DFT results

| compound | symmetry | method | volume [Å³ per atom] | experiment |
|---|---|---|---|---|
| C$_{20}$H$_{10}$CoN$_{12}$ | P$\bar{1}$ | r2SCAN+rVV10 | 11.4 | volume = 12.17 Å³/atom (298 K, diffraction) |
| Ca2AuN | R-3m | r²SCAN | 20.1 | Ca2AuN (Cmcm): volume = 19.89 Å³/atom (diffraction) |
| NiIrCuGa | F$\bar{4}$3m | r²SCAN | 12.5 | - |
| W$_{2}$Ru$_{3}$Os$_{3}$ | Pm | r²SCAN | 14.2 | - |